{"compound": "hexagonal Cr2MoVN4", "space_group": "P-6m2", "system": "ordered, space group P-6m2, 9% unlike pairs", "method": "HSE", "remark": "doubtful: it includes the strain energy of another functional's geometry", "E_form [eV atom⁻¹]": -0.35}
{"compound": "orthorhombic CrMnSb2O8", "space_group": "Cmmm", "system": "strained +0.75% in shear between [010] and [100]", "method": "AM05", "magnetic moment [Bohr magnetons per atom]": 0.57}
{"compound": "trigonal TlGeBiI6", "space_group": "P312", "system": "keeping the CsGeBiI6 lattice", "method": "B1WC", "theoretical energy gap [eV]": 2.87}
{"compound": "HfTi2SnS8", "space_group": "P3m1", "method": "B3PW91", "theoretical direct gap Eg,dir [eV]": 1.696}
{"compound": "Nb2MnAu9", "space_group": "P4/mmm", "method": "PET-OMat-S (machine-learned potential)", "volume [Å3/atom]": 18.0}
{"compound": "trigonal Mg2GeS4", "space_group": "P-3m1", "method": "r²SCAN", "C13 [GPa]": 30.71, "C33 [GPa]": 149.9, "C44 [GPa]": 29.01, "Poisson's ratio from the Hill-averaged bulk and shear moduli": 0.282, "longitudinal sound velocity vl (polycrystalline) [km s⁻¹]": 5.760, "aggregate shear-wave velocity VS [km s⁻¹]": 3.175}
{"compound": "SnC2N2Se2", "space_group": "P-1", "system": "on the lattice of SnC2N2S2", "method": "HLE16", "remark": "doubtful", "me* [mₑ]": 0.82}
{"compound": "orthorhombic MnB4", "space_group": "Pnnm", "system": "+1.5% axial strain in the [100] direction", "method": "AM05", "magnetic moment [Bohr magnetons per atom]": 0.10}
{"compound": "orthorhombic ZrB", "space_group": "Pnma", "method": "GGA-PBEsol", "density of states within about 0.2 eV of the Fermi energy [states/eV per atom]": 0.657, "arithmetic mean of the Voigt and Reuss shear moduli [GPa]": 140.0, "Young's modulus E in the Hill approximation [GPa]": 333.1, "Poisson's ratio from the Hill-averaged bulk and shear moduli": 0.190, "longitudinal sound velocity vl (polycrystalline) [km s⁻¹]": 7.553, "aggregate shear-wave velocity VS [km s⁻¹]": 4.673}
{"compound": "cubic LaFeO3", "experiment": "LaFeO3 (Pnma): volume = 12.14 Å³/atom (275 K, diffraction)", "method": "PBEsol+U", "volume [Å3/atom]": 12.0}
{"compound": "trigonal Pb2CdCl6", "space_group": "P-31m", "method": "DFT-LDA", "me* [mₑ]": 0.61}
{"compound": "alpha-N", "space_group": "Pa-3", "experiment": "N2 (Pa-3): optical gap = 8.5 eV (film, 6 K, VUV absorption)", "method": "HSE06+D3(BJ)", "theoretical energy gap [eV]": 9.89}
{"compound": "monoclinic Cd6SSe2Te3", "space_group": "C2/m", "method": "GGA-PBEsol", "density of states within about 0.4 eV of the Fermi energy [states/eV per atom]": 0.306}
{"compound": "NaYSSe", "space_group": "R3m", "system": "+3% shear strain between [0001] and [1-100]", "method": "DFT-LDA", "median optical transition energy [eV]": 5.376}
{"compound": "tetragonal BeCN2", "space_group": "I-42d", "system": "(001) biaxial strain, ε∥ = +1.5%, ε⊥ = 0", "method": "HSE06+BSE", "ground-state direct-exciton binding energy [eV]": 1.101, "lowest optically allowed excitonic transition energy [eV]": 4.977, "index of refraction n at a wavelength of 589 nm accounting for electron-hole attraction": 1.966}
{"compound": "rhombohedral Li6UO6", "space_group": "R-3m", "system": "(0001) biaxial strain, ε∥ = +3%, ε⊥ = 0", "method": "GGA-PBEsol", "remark": "doubtful", "directionally averaged hole effective mass (harmonic mean) [mₑ]": 2.526}
{"compound": "tetragonal Ag2HgSbTe4", "space_group": "I-42m", "method": "BEEF-vdW", "theoretical energy gap [eV]": 0.00}
{"compound": "tetragonal TiTa2Fe3", "space_group": "P4/mmm", "method": "MACE-MPA-0 (machine-learned potential)", "arithmetic mean of the Voigt and Reuss shear moduli [GPa]": 76.61, "Young's modulus E in the Hill approximation [GPa]": 203.3, "C11 [GPa]": 293.7, "C12 [GPa]": 136.0, "C13 [GPa]": 151.2, "C33 [GPa]": 297.5}
{"compound": "trigonal RuCoCu2Al6", "space_group": "P3m1", "method": "SevenNet-0 (machine-learned potential)", "arithmetic mean of the Voigt and Reuss shear moduli [GPa]": 35.55, "Young's modulus E in the Hill approximation [GPa]": 97.14, "C11 [GPa]": 159.5, "C12 [GPa]": 99.75, "C13 [GPa]": 89.69, "C33 [GPa]": 217.7}
{"compound": "isoferroplatinum (FePt3)", "system": "pressurized to 5 GPa", "experiment": "FePt3 (Cu3Au type, Pm-3m) at ambient pressure: ordered moment = 3.3 μB (for Fe, 0 K, saturation moment)", "method": "GGA-PBEsol", "remark": "not the ground state", "density of states within about 0.2 eV of the Fermi energy [states/eV per atom]": 1.181, "average vF [10⁵ m/s]": 3.092, "near-EF spin polarization [%]": -41.19, "maximum site-projected spin moment [μ_B]": 3.133}
{"compound": "trigonal Ni2PdSn2", "space_group": "P3m1", "system": "+1% isotropic strain within the (0001) plane", "method": "MACE-MPA-0 (machine-learned potential)", "volume [Å3/atom]": 17.0}
{"compound": "tetragonal ordered ScCo2Sn0.5Ge0.5", "space_group": "P4/nmm", "system": "keeping the Sc2Ir4SnGe lattice", "method": "r2SCAN+rVV10", "density of states within about 0.4 eV of the Fermi energy [states/eV per atom]": 0.602}
{"compound": "monoclinic ZrSeTe", "space_group": "P2_1/m", "system": "pressurized to 2 GPa", "method": "rev-vdW-DF2", "volume [Å3/atom]": 26.3}
{"compound": "trigonal TiRu3CN3", "space_group": "P3m1", "method": "r²SCAN", "E_form [eV atom⁻¹]": -0.05}
{"compound": "CuAu2In2", "space_group": "P-3m1", "method": "r²SCAN", "density of states within about 0.2 eV of the Fermi energy [states/eV per atom]": 0.220}
{"compound": "monoclinic AlNbO4", "space_group": "P2/c", "method": "GGA-PBEsol", "arithmetic mean of the Voigt and Reuss shear moduli [GPa]": 91.97, "Young's modulus E in the Hill approximation [GPa]": 240.9, "Poisson's ratio from the Hill-averaged bulk and shear moduli": 0.310, "longitudinal sound velocity vl (polycrystalline) [km s⁻¹]": 8.102, "aggregate shear-wave velocity VS [km s⁻¹]": 4.254}
{"compound": "Y3AlO6", "space_group": "R3", "method": "AM05", "remark": "doubtful: it includes the strain energy of another functional's geometry", "E_form [eV atom⁻¹]": -3.37}
{"compound": "monoclinic Ge6S3Se2Te", "space_group": "Cm", "method": "PET-OMAD-S (machine-learned potential)", "bulk modulus B0 [GPa]": 42}
{"compound": "hexagonal Y3PdNiCuIn3", "space_group": "P-6", "method": "HSE", "theoretical energy gap [eV]": 0.00}
{"compound": "Sc2PdPt", "space_group": "P4/mmm", "method": "GGA-PBEsol", "E_form [eV atom⁻¹]": -1.07}
{"compound": "tetragonal Sc2TiCu", "space_group": "P4/mmm", "system": "-1% axial strain in the [001] direction", "method": "r²SCAN", "lattice parameter along the a axis [angstrom]": 3.124, "cell length c [angstrom]": 7.726, "crystallographic density Dx [g/cc]": 4.433, "average nearest-neighbor distance [angstrom]": 2.876, "d_min(Sc–first shell) [angstrom]": 2.813, "first-shell Sc bond distance (max.) [angstrom]": 3.124}
{"compound": "tetragonal Fe2CdSi", "space_group": "P4/mmm", "method": "LDA (VWN)", "density of states within about 0.2 eV of the Fermi energy [states/eV per atom]": 0.920, "average vF [10⁵ m/s]": 2.918, "near-EF spin polarization [%]": -44.38, "maximum site-projected spin moment [μ_B]": 1.034}